DFT results

- AgCuS (space group Pnma), (010) surface, 4.0 Å film: r2SCAN calculated smallest direct gap 2.689 eV; vs lab value: bulk AgCuS (room-temperature orthorhombic (beta), Cmc21): band gap 0.9 eV (optical diffuse reflectance)
- barium monosulfide (space group P63/mmc, hexagonal): PBE (remark: doubtful: it includes the strain energy of another functional's geometry) ΔH_f -2.0 eV atom⁻¹; vs lab value: BaS (NaCl type, Fm-3m): formation enthalpy -443.5 kJ/mol (298 K)